Ba3CdO9Os2 (space group No. 164) by r2SCAN meta-GGA => volume per atom 14 Å³/atom
BrCl2Fe (space group No. 15) by r2SCAN+U+rVV10 => volume per atom 23 Å³/atom
Lu3Pt5Sc (space group No. 189) by GGA-PBE => volume per atom 20 Å³/atom
Cs2CuInBr6 (space group Fm-3m) by PBE0 => volume per atom 32 Å³/atom
A15 Mo3Ge (space group Pm-3n) by r2SCAN meta-GGA => volume per atom 15 Å³/atom
BeF2 (space group No. 122) by GGA-PBE => volume per atom 14 Å³/atom; vs expt.: BeF2 (P6222): volume = 12.43 Å³/atom (diffraction)
Ba2Bi2NiO6 (space group No. 37) by r2SCAN+U => volume per atom 18 Å³/atom
AsInY2 (space group No. 166), spin polarisation off by r2SCAN meta-GGA => volume per atom 27 Å³/atom
KNbO6U (space group No. 57) by r2SCAN meta-GGA => volume per atom 21 Å³/atom
low-cristobalite GaO4P by GGA-PBE => volume per atom 15 Å³/atom; vs expt.: volume = 13.89 Å³/atom (diffraction)
LaFeMoO6 (space group C2/m) by r2SCAN+U => volume per atom 13 Å³/atom
CsPbBi (space group Cmc21) by r2SCAN meta-GGA => volume per atom 45 Å³/atom
FeRu4Si3 (space group No. 141) by r2SCAN+rVV10 => volume per atom 12 Å³/atom
Cs4Cu3F8 (space group No. 71) by GGA-PBE => volume per atom 24 Å³/atom
B2LaO6Sc (space group No. 167) by r2SCAN meta-GGA => volume per atom 12 Å³/atom
CdGeO3 (space group No. 14) by r2SCAN meta-GGA => volume per atom 15 Å³/atom; vs expt.: CdGeO3 (C2/c): volume = 12.98 Å³/atom (diffraction)